[MACE-MPA-0 (machine-learned potential)] tetragonal BaFe2As2: cell volume per atom = 20 Å3/atom; vs measured: volume 20.43 Å³/atom (293 K, diffraction)
[PBE] beta-NaFeO2-type ZnGeN2, (100) surface plane, film thickness 13.6 Å (remark: doubtful: it includes the strain energy of another functional's geometry): surface energy σ = 1.6 J/m2